{"compound": "Cs2AgSbI6", "space_group": "P4/mmm", "system": "+2.4% biaxial strain in the (100) plane", "method": "WC", "V/N [Å^3/atom]": 44.4}
{"compound": "face-centered cubic niobium metal", "expt.": "Nb (Im-3m): volume = 17.98 Å³/atom (diffraction)", "method": "PET-OMat-S (machine-learned potential)", "V/N [Å^3/atom]": 18.9}
{"compound": "As3 Ga2 In3 P2", "space_group": "No. 160", "system": "under 1 GPa", "method": "GFN1-xTB (tight binding)", "V/N [Å^3/atom]": 24.9}
{"compound": "Ti2IrPdSi4", "space_group": "Pm", "system": "+1.5% uniaxial strain along [010]", "method": "r²SCAN", "V/N [Å^3/atom]": 14.5}
{"compound": "Cu1 Ge2", "space_group": "No. 140", "system": "I4/mcm before relaxation", "method": "GGA-PBE", "V/N [Å^3/atom]": 16.8}
{"compound": "Mo1 Nb1 S2 Se2", "space_group": "No. 187", "method": "GFN1-xTB (tight binding)", "remark": "doubtful: it relaxed to a cell whose proportions differ from the given one's by over 8%", "V/N [Å^3/atom]": 17.7}
{"compound": "FeB-type titanium monosilicide", "system": "under uniaxial strain of +1.5% in the [001] direction", "method": "GGA-PBE", "V/N [Å^3/atom]": 15.0}
{"compound": "wurtzite zinc telluride", "space_group": "No. 186", "expt.": "volume = 27.59 Å³/atom (diffraction)", "method": "LDA", "V/N [Å^3/atom]": 28.0}
{"compound": "C2 Si1 Ta1", "space_group": "No. 186", "method": "PET-MAD-S 1.6 (machine-learned potential)", "V/N [Å^3/atom]": 12.3}
{"compound": "antifluorite magnesium plumbide", "system": "+1.5% (001) biaxial strain", "expt.": "unstrained Mg2Pb (Fm-3m): volume = 26.62 Å³/atom (diffraction)", "method": "GGA-PBE", "V/N [Å^3/atom]": 28.0}
{"compound": "Au2O", "space_group": "Pn-3m", "method": "GGA-PBEsol", "remark": "doubtful", "V/N [Å^3/atom]": 17.1}
{"compound": "Cu1 Sb2 Sn1", "space_group": "No. 160", "method": "LDA", "V/N [Å^3/atom]": 28.1}
{"compound": "cadmium indium selenide", "space_group": "No. 121", "method": "MACE-MPA-0 (machine-learned potential)", "V/N [Å^3/atom]": 30.6}
{"compound": "Pb8S6SeTe", "space_group": "R-3m", "system": "-0.5% uniaxial strain along [0001]", "method": "GGA-PBE", "V/N [Å^3/atom]": 28.4}
{"compound": "Cd1 O6 Sn2 Zn1", "space_group": "No. 146", "system": "R3 configuration, 100% heteroatomic pairs", "method": "GGA-PBE", "V/N [Å^3/atom]": 12.4}
{"compound": "In3Al2As5", "space_group": "Cm", "system": "+1.5% biaxial strain in the (001) plane", "method": "SevenNet-0 (machine-learned potential)", "V/N [Å^3/atom]": 27.4}
{"compound": "Ti4CP", "space_group": "I-4m2", "method": "SevenNet-l3i5 (machine-learned potential)", "V/N [Å^3/atom]": 15.1}
{"compound": "C5 Hf4 Ti1", "space_group": "No. 166", "method": "GGA-PBEsol", "V/N [Å^3/atom]": 11.8}
{"compound": "In1 Li2 Sb1", "space_group": "No. 123", "system": "+2.4% (001) biaxial strain", "method": "PBE+D3(BJ)", "remark": "doubtful: the k-mesh, or the interpolation on it, may be too coarse", "V/N [Å^3/atom]": 20.1}
{"compound": "Co4AlSi", "space_group": "P-6m2", "method": "SevenNet-0 (machine-learned potential)", "V/N [Å^3/atom]": 11.0}
{"compound": "Mg1 O2 Zn1", "space_group": "No. 123", "method": "GGA-PBE", "V/N [Å^3/atom]": 9.9}
{"compound": "Ba1 Nb2 O6 Sr1", "space_group": "No. 123", "method": "GGA-PBEsol", "V/N [Å^3/atom]": 13.2}
{"compound": "O5 Rb2 Sn2", "space_group": "No. 123", "system": "under uniaxial strain of -1.2% in the [100] direction", "method": "GGA-PBE", "V/N [Å^3/atom]": 16.8}
{"compound": "O2 Pb1 Se1 Zr1", "space_group": "No. 123", "system": "under 6 GPa", "method": "GGA-PBE", "V/N [Å^3/atom]": 18.3}